Formula; Space group; Case; Functional; Remark; Result; experiment
NaBaBi; F-43m; -; PET-OMat-S (machine-learned potential); -; "longitudinal speed of sound in a polycrystal 2.547 km/s; transverse speed of sound in a polycrystal 1.300 km/s; elastic Debye temperature 122.7 K"; -
V2Cr3; I4/mmm; -; DFT (LDA); -; formation energy -0.09 eV per atom; -
MoInO4; I41md; -; PBEsol+DMFT; -; "largest lasting moment of a d shell in the paramagnet 0.528 μB; largest instantaneous moment of a d shell 1.649 μB; mass enhancement of the quasiparticles 1.500"; -
InCu; P63/mmc; at 20 GPa; DFT (PBEsol); -; "density of states within about 0.2 eV of the Fermi level 0.395 states/eV per atom; mean Fermi velocity 10.88 10⁵ m/s"; -
nickel ditelluride; Pa-3; on the lattice of PdTe2; DFT (r2SCAN); -; "mean distance to the nearest neighbour 2.760 Å; mean distance from the Ni site to its 6 nearest neighbours 2.760 Å"; -
barium orthogermanate; Ama2; -; DFT (LDA); doubtful: it includes the strain energy of another functional's geometry; formation energy -2.75 eV per atom; -
BeAgVO4; I-4; -; DFT (LDA); -; "shear modulus (Hill average) 29.44 GPa; Young's modulus (Hill average) 79.65 GPa; elastic constant C11 140.8 GPa; elastic constant C12 72.81 GPa; elastic constant C13 69.98 GPa"; -
yttrium niobate; I41/amd; -; DFT (r2SCAN); -; formation energy -3.40 eV per atom; -
W3MoS2Se6; Pmm2; -; vdW-DF-cx; doubtful: it includes the strain energy of another functional's geometry; formation energy -0.69 eV per atom; -
hafnium orthosilicate; I-4m2; -; DD-PBE0; -; theoretical smallest direct gap 6.562 eV; -
post-perovskite magnesium metagermanate; Cmcm; +1.5% uniaxial strain along [010]; DFT (PBEsol); without LO-TO splitting; highest zone-center phonon frequency 724 cm⁻¹; unstrained MgGeO3 (R-3): highest zone-centre phonon 719 cm⁻¹ (powder, 293 K, Raman spectroscopy)
Rb4AuCl3; Pm-3m; on the lattice of K4AuCl3; PBEsol0; -; theoretical band gap 4.73 eV; -